Simulation summary

According to GGA-PBE, trigonal Ag5Pb2O6 (silver lead oxide) (space group No. 162) (uniaxial strain ε = -1.2% along [0001]) has an electronic DOS in a window of about ±0.4 eV centered on the Fermi energy of 0.116 states/eV per atom, an E_strained − E_unstrained of 0.871 meV per atom and a uniaxial tensile stress (negative in compression) of -1.407 GPa.
At the GGA-PBEsol level, monoclinic GeSi2N4 (space group No. 6) (+3% axial strain along [100] at fixed cross-section) shows a conduction-band effective mass of 0.40 m₀.
According to GGA-PBEsol, monoclinic Nb2MoVO8 (niobium molybdenum vanadium oxide) (space group No. 6) (uniaxial strain ε = -2% along [100]) has a volume of 11.0 Å3/atom.
At the LAK level, monoclinic Ru-Ir-Co compound RuIr4Co3 (space group No. 3) ([001], [010] shear strain component = +6.75%) shows a total magnetic moment per atom of 1.21 μ_B/atom.
At the r²SCAN0 level, tetragonal CaMgNH (space group No. 109) (under biaxial strain of -1.5% in the (100) plane) shows a calculated minimum direct band gap of 3.727 eV.
According to SCAN, kyawthuite (bismuth antimonate) (space group No. 15) ([010], [001] shear strain component = +3.6%) has a conduction-band effective mass of 0.67 m₀.
At the PBEsol+D3(BJ) level, trigonal GaAl5P3As3 (space group No. 156) (under biaxial strain of -1% in the (0001) plane) shows a calculated energy gap of 1.07 eV.
Experimentally, unstrained LiAg (Pm-3m) has a volume of 15.90 Å³/atom (diffraction). At the WC level, trigonal Li-Ag compound LiAg (space group No. 156) (uniaxial strain ε = +2% along [11-20]) shows a volume of 16.9 Å3/atom.
At the GGA-PBEsol level, tetragonal SnSi5 (tin silicide) (space group No. 119) shows a Hill-averaged shear modulus G_H of 51.05 GPa, a Hill-averaged Young's modulus of 126.7 GPa, a C11 of 157.7 GPa, a C12 of 31.69 GPa and a C13 of 55.61 GPa.
Measurements on InP (F-43m) at ambient pressure find a hole mass of 0.56 m_e (300 K). According to PBEsol+D3, InP (space group R-3m) (at 12 GPa) (remark: doubtful: the gap is so narrow that the bands may be inverted) has a harmonic mean of the directional hole effective masses of 0.223 m₀.
At the PET-OMAD-S (machine-learned potential) level, hexagonal Ti3Al3C5 (titanium aluminum carbide) (space group No. 194) shows a bulk elastic modulus of 205 GPa.
Measurements on unstrained YTaO4 (C2/c) find a band gap of 5.0 eV (transmittance). According to HSE06@PBE, M'-type yttrium orthotantalate (under biaxial strain of +0.8% in the (001) plane) has a calculated minimum direct band gap of 6.293 eV.
At the GGA-PBEsol level, brannerite-type copper(II) metavanadate (space group No. 12) (remark: not the ground state) shows a volume of 10.7 Å3/atom.
Measurements on CuLaO2 (3-layer polytype, R-3m) find a highest zone-centre phonon of 652 cm⁻¹ (powder, Raman). According to SevenNet-0+D3(BJ) (machine-learned potential), CuLaO2 (space group R-3m) (remark: doubtful: it relaxed to a cell whose proportions differ from the given one's by over 8%; without LO-TO splitting) has a highest optical phonon frequency at Γ of 371 cm^-1.
At the GGA-PBE level, trigonal Cd6SSe5 (space group No. 156) ([0001], [11-20] shear strain component = +2.25%) shows a calculated minimum direct band gap of 0.549 eV.
According to GGA-PBEsol, cubic Fe-Ru-Pb compound Fe2RuPb (space group No. 225) (lattice fixed to that of Fe2RuGa) has an electronic DOS in a window of about ±0.2 eV centered on the Fermi energy of 1.157 states/eV per atom, a ⟨v_F⟩ of 2.270 10⁵ m/s, an electron spin polarization in an energy window around E_F of -36.19 % and a largest local magnetic moment (spin contribution) of 1.679 Bohr magnetons.
As measured, CdTe (F-43m) has a shear modulus of 14.2 GPa. As measured, CdTe (zincblende, F-43m) has a Young's modulus of 37 GPa. According to r²SCAN, wurtzite CdTe (space group P63mc) has a Hill-averaged shear modulus G_H of 13.67 GPa, a Hill-averaged Young's modulus of 36.83 GPa, a C11 of 59.27 GPa, a C12 of 33.13 GPa and a C13 of 26.70 GPa.
According to r²SCAN, trigonal TiSiC2 (space group No. 156) (under biaxial strain of +2% in the (0001) plane) (remark: doubtful) has a harmonic mean of the directional hole effective masses of 0.658 m₀.
According to r²SCAN+D3(BJ), NbMo3S8 (space group Pmm2) has an electronic DOS in a window of about ±0.4 eV centered on the Fermi energy of 0.222 states/eV per atom.
At the r²SCAN+D4 level, hexagonal K2SeO (space group No. 186) (uniaxial strain ε = +1.6% along [0001]) shows a calculated energy gap of 1.31 eV.
According to r²SCAN+D3(BJ), trigonal Hf2ZrSe4Te2 (space group No. 156) (under biaxial strain of +1% in the (0001) plane) has a volume of 27.3 Å3/atom.
At the GGA-PBE level, tetragonal NaCrN2 (sodium chromium nitride) (space group No. 122) (under biaxial strain of +1.6% in the (001) plane) shows a lattice constant a of 5.201 Å, a c-axis lattice parameter of 8.105 Å, a ρ of 3.121 g/cc, a ⟨d_NN⟩ of 1.969 Å, a shortest Cr–neighbor distance in the first coordination shell of 1.779 Å and a maximum distance from Cr to its first-shell neighbors of 1.779 Å.
According to r²SCAN+D3(BJ), Ga4Al2P3As3 (space group P3m1) has a conduction-band effective mass of 0.15 m₀.
According to GGA-PBEsol, tetragonal BaCaCr2O6 (barium calcium chromium oxide) (space group No. 123) (under biaxial strain of -3% in the (001) plane) (remark: not the ground state) has an electronic DOS in a window of about ±0.2 eV centered on the Fermi energy of 0.603 states/eV per atom, an electron spin polarization in an energy window around E_F of 72.28 % and an avg. in-plane stress (+ = tension) of -8.090 GPa.
At the r²SCAN level, ScGaAl2P4 (space group P4/mmm) shows a ρ of 3.565 g/cc, a ⟨d_NN⟩ of 2.521 Å, a lattice constant a of 3.643 Å, a c-axis lattice parameter of 10.27 Å and an avg. NN distance at the P site (6 neighbors) of 2.573 Å.
At the HSE level, a two-dimensional crystal of Cd2SbI shows a calculated minimum direct band gap of 0.740 eV.
At the r²SCAN level, monoclinic Cr3MnSe4 (chromium manganese selenide) (space group No. 10) (remark: not the ground state) shows a total magnetic moment per atom of 1.96 μ_B/atom.
According to GGA-PBE, monoclinic Pt4S3Se3Te2 (space group No. 6) (uniaxial strain ε = +1.6% along [010]) has an electronic DOS in a window of about ±0.4 eV centered on the Fermi energy of 0.234 states/eV per atom.
According to PBE0@PBE, calcite calcium carbonate (space group No. 167) has a calculated energy gap of 7.93 eV.
At the GGA-PBE level, rhombohedral Ti-Zr-Al compound TiZr2Al (space group No. 166) (uniaxial strain ε = -0.8% along [11-20]) shows an electronic DOS in a window of about ±0.4 eV centered on the Fermi energy of 1.006 states/eV per atom, a largest local magnetic moment (spin contribution) of 1.216 Bohr magnetons, an E_strained − E_unstrained of 0.220 meV per atom and a uniaxial tensile stress (negative in compression) of -0.418 GPa.
According to DFT-LDA, Al2TeSe (space group R3m) (remark: without LO-TO splitting) has a highest optical phonon frequency at Γ of 442 cm^-1.
Experiment gives Cs2O (anti-CdCl2 type, R-3m) a formation enthalpy of -346 kJ/mol. According to SevenNet-l3i5+D3(BJ) (machine-learned potential), orthorhombic dicesium oxide (space group No. 58) (remark: doubtful: it relaxed to a cell whose proportions differ from the given one's by over 8%) has an E_form of -1.04 eV atom⁻¹.